First-principles data

crystal & space group & case & theory & remark & result & measured \\
\hline
Ge2TaAsTe5 & P3m1 & - & rev-vdW-DF2 & - & cell volume per atom 27 Å3/atom & - \\
Al3AsSb2 & Imm2 & - & PET-MAD-S 1.6 (machine-learned potential) & - & Hill-averaged shear modulus G_H 31.65 GPa; Young's modulus (Voigt–Reuss–Hill average) 79.76 GPa; Poisson's ratio ν_H in the Hill approximation 0.260; Vickers hardness (empirical model) 4.778 GPa; longitudinal sound velocity v_l (polycrystalline) 4.901 km s⁻¹; polycrystalline transverse sound velocity 2.791 km s⁻¹ & - \\
InAlN2 & P3m1 & +1% uniaxial strain along [0001] & PET-OMat-S (machine-learned potential) & - & wavenumber of the lowest-lying optical phonon at the Brillouin zone centre (negative if imaginary) 146.7 1/cm & - \\
Al2GeSiO7 & Cm & - & DFT (PBEsol) & - & cell volume per atom 10 Å3/atom & - \\
sodium niobate (NaNbO3) & R3m & - & PBE0 & - & theoretical min. direct gap 5.692 eV & NaNbO3 (Pbcm): smallest direct gap = 4.45 eV (295 K, spectroscopic ellipsometry) \\
Cd3SeTe2 & I-4m2 & at 1.5 GPa & DFT (PBEsol) & - & lattice constant a 4.464 angstrom; cell length c 18.77 angstrom; theoretical density 5.963 g/cm^3; mean distance to the closest neighbouring atom 2.705 angstrom; minimum first-shell coordination distance d_min of Te 2.769 angstrom; longest Te bond length in the first coordination shell 2.770 angstrom & - \\
Ti2Zr3Si3 & P63/mcm & - & RPBE & - & ΔE_f -0.9 eV/atom & - \\
Zn2SeTe & P-4m2 & +0.5% biaxial strain in the (100) plane & DFT (PBEsol) & - & cell volume per atom 25 Å3/atom & - \\
SiGe & Imm2 & -1% biaxial strain in the (001) plane & GFN1-xTB (tight binding) & - & cell volume per atom 23 Å3/atom & - \\
Ni3PdGe4 & Pm & -1.6% biaxial strain in the (010) plane & PET-OMat-S (machine-learned potential) & - & strain energy per atom 2.137 meV/atom; average in-plane stress (tensile positive) -1.455 GPa & - \\
Mo2WHf2C5 & R-3m & -1% biaxial strain in the (0001) plane & DFT (PBEsol) & - & cell volume per atom 11 Å3/atom & - \\
SrLi2RbSe4 & I4mm & - & DFT (LDA) & doubtful & density of electronic states g(E) within roughly 0.2 eV on either side of the Fermi level 0.217 states/eV per atom & - \\
Mn & Fm-3m & - & DFT (r2SCAN) & - & density of electronic states g(E) within roughly 0.2 eV on either side of the Fermi level 1.308 states/eV per atom; average Fermi velocity 4.304 10⁵ m/s; Hill-averaged shear modulus G_H 137.1 GPa; Young's modulus (Voigt–Reuss–Hill average) 358.2 GPa; elastic constant C11 416.7 GPa; elastic constant C12 254.8 GPa & Mn (cubic): Young's modulus = 198 GPa; Mn (α, I-43m): shear modulus = 79.5 GPa \\
VTiSi2 & Cmmm & - & LAK & doubtful & average Fermi velocity 3.895 10⁵ m/s & - \\
rock-salt AgBr & Fm-3m & at 6 GPa & DFT (PBE) & - & cell volume per atom 22 Å3/atom & AgBr (Fm-3m) at ambient pressure: volume = 24.07 Å³/atom (diffraction) \\
CuLi & Pm-3m & - & LAK & - & ΔE_f 0.1 eV/atom & - \\